CsH2PO3Te (Cm) was studied in PBE0@PBE, where its computed band gap equals 4.47 eV.

AuSb2GaSe5 (P3m1, No. 156) was studied in optB88-vdW, where its near-Fermi-level density of states (DOS, window half-width ≈ 0.2 eV) equals 0.242 states/eV per atom.

α-BeCl2 (+2% biaxial strain in the (100) plane) was studied in rVV10 (remark: without LO-TO splitting), where its maximum zone-center phonon frequency (no LO-TO splitting) equals 651 cm^-1.

Within PBE+SOC, Ag2InSn (P4/mmm, No. 123) (+3% biaxial strain in the (001) plane) is found to have a near-Fermi-level density of states (DOS, window half-width ≈ 0.2 eV) of 0.375 states/eV per atom.

Within GGA-PBE, TaTiN2 (Pmm2) is found to have a mass per unit volume of 10.24 g/cm3 and a ⟨d_NN⟩ of 2.188 Å.

ordered TiS0.5Se1.5 (P3m1, No. 156) (on the lattice of Mo2SSe3) was studied in LDA (VWN), where its computed band gap equals 0.00 eV.

Within SevenNet-l3i5 (machine-learned potential), Cu2NbBiO6 (R-3, No. 148) is found to have an elastic constant C44 of 46.94 GPa.

Within LDA, B2NSb (P-3m1, No. 164) is found to have a near-Fermi-level density of states (DOS, window half-width ≈ 0.2 eV) of 0.244 states/eV per atom.

zinc-blende AlP (F-43m) (-2% biaxial strain in the (110) plane) was studied in GFN1-xTB (tight binding), where its lowest zone-centre optic mode frequency (negative when imaginary) equals 376.9 cm^-1.

Within GGA-PBE, WVS2Te2 (P-6m2, No. 187) (on the lattice of WMoS2Te2) is found to have a near-Fermi-level density of states (DOS, window half-width ≈ 0.2 eV) of 0.360 states/eV per atom, an electron spin polarization in an energy window around E_F of -39.85 % and a highest spin magnetic moment among all atomic sites of 0.961 μB.

In2PBi (R3m, No. 160) was studied in PBEsol+D3(BJ), where its near-Fermi-level density of states (DOS, window half-width ≈ 0.2 eV) equals 0.151 states/eV per atom and its Fermi-surface average of v_F equals 3.766 10⁵ m/s.

Sc2Ge3Te6 (R3m, No. 160) (-1% biaxial strain in the (0001) plane) was studied in rev-vdW-DF2, where its near-Fermi-level density of states (DOS, window half-width ≈ 0.4 eV) equals 0.231 states/eV per atom, its E_strain equals 1.387 meV/atom and its average in-plane stress (σ_xx + σ_yy)/2 (tensile > 0) equals -0.807 GPa.

Within LDA+U, ordered SrTi0.5Hf0.5O3 (Amm2, No. 38) (remark: doubtful) is found to have a conduction-band effective mass of 1.50 m0.

WV3SeTe7 (Pm, No. 6) (+0.5% biaxial strain in the (001) plane) was studied in rev-vdW-DF2, where its near-Fermi-level density of states (DOS, window half-width ≈ 0.4 eV) equals 0.662 states/eV per atom, its E_strain equals 0.431 meV/atom and its average in-plane stress (σ_xx + σ_yy)/2 (tensile > 0) equals 0.601 GPa.

Zn4InScO7 (P63/mmc) was studied in GGA-PBEsol (remark: doubtful: it includes the strain energy of another functional's geometry), where its formation energy from the elements equals -1.85 eV/atom.

Within GGA-PBEsol, HfW3Mo2N6 (P-3m1) (at 4 GPa) is found to have a lattice parameter a of 2.844 Å, a length of lattice vector c of 17.17 Å, a mass per unit volume of 13.89 g/cm3, a ⟨d_NN⟩ of 2.166 Å, a shortest Mo–neighbor distance in the first coordination shell of 2.165 Å and a distance from molybdenum to the furthest atom in its first coordination sphere of 2.170 Å.

Pb3HfTi2O9 (Cmmm, No. 65) (at 2 GPa) was studied in B3LYP, where its computed band gap equals 3.58 eV.

Within revPBE, a two-dimensional crystal of HfO2 is found to have a hole conductivity effective mass (directional harmonic mean) of 1.628 m0.

Within SevenNet-0 (machine-learned potential), ordered Ga0.5Al0.5P (R3m, No. 160) is found to have an arithmetic mean of the Voigt and Reuss shear moduli of 29.34 GPa, a polycrystalline Young's modulus (Hill) of 78.17 GPa, an elastic constant C11 of 121.2 GPa, an elastic constant C12 of 58.54 GPa, an elastic constant C13 of 53.08 GPa and an elastic constant C33 of 126.4 GPa.

Within GGA-PBE, Re (P63/mmc, No. 194) (+2% uniaxial strain along [0001]) is found to have a lowest zone-centre optic mode frequency (negative when imaginary) of 83.20 cm^-1.

Within GGA-PBE, NaMnO2 (P-1, No. 2) (remark: doubtful) is found to have a hole conductivity effective mass (directional harmonic mean) of 2.530 m0.

Within r²SCAN, Ta2NbSi6 (C222, No. 21) (+1.5% biaxial strain in the (001) plane) is found to have a distance from tantalum to the furthest atom in its first coordination sphere of 2.880 Å and a strain along the (001) plane normal of -0.481 %.

Within LDA, AlB2-type ThNi2 (on the lattice of ThCu2) is found to have a computed band gap of 0.00 eV.

Within MACE-MPA-0 (machine-learned potential), ordered ZnGa0.25Al1.75 (R3m, No. 160) is found to have an elastic constant C44 of 19.23 GPa.

Within GGA-PBE, L10 NiZn (P4/mmm, No. 123) (+1% biaxial strain in the (001) plane) is found to have a strain along the (001) plane normal of -1.612 %.

Ga2AlN3 (Immm, No. 71) was studied in HSE, where its computed smallest direct gap equals 2.781 eV. Experiment gives Ga2AlN3 (alloy, P63mc) a band gap of 4.09 eV (film, photoluminescence peak).

Within PET-OMat-S+D3(BJ) (machine-learned potential), ferroelectric LiNbO3 (R3c, No. 161) (-1.6% uniaxial strain along [0001]) is found to have an E_strain of 1.476 meV/atom and a uniaxial normal stress (compression negative) of -2.798 GPa.

ordered GeS0.25Se0.75 (Pmm2, No. 25) was studied in r²SCAN, where its computed band gap equals 0.57 eV. Experiment gives GeS0.25Se0.75 (alloy, Pnma) a band gap of 1.27 eV (nanostructure, diffuse reflectance).

ZrTi2N3 (P-3m1) (at 7.5 GPa) was studied in GGA-PBEsol, where its atomic volume equals 9.9 Å3/atom.

hcp Ni (P63/mmc) was studied in GGA-PBE, where its atomic volume equals 10.9 Å3/atom. In the lab, Ni (Fm-3m) shows a volume of 10.94 Å³/atom (293 K, diffraction).

Within GGA-PBE, ordered HfGe0.5Si0.5O4 (I-4, No. 82) is found to have a conduction-band effective mass of 1.23 m0.

Within GGA-PBE, Zr5Si3 (I4/mcm, No. 140) is found to have a formation energy from the elements of -0.81 eV/atom. In the lab, Zr5Si3 (P63/mcm) shows a formation enthalpy of -613 kJ/mol.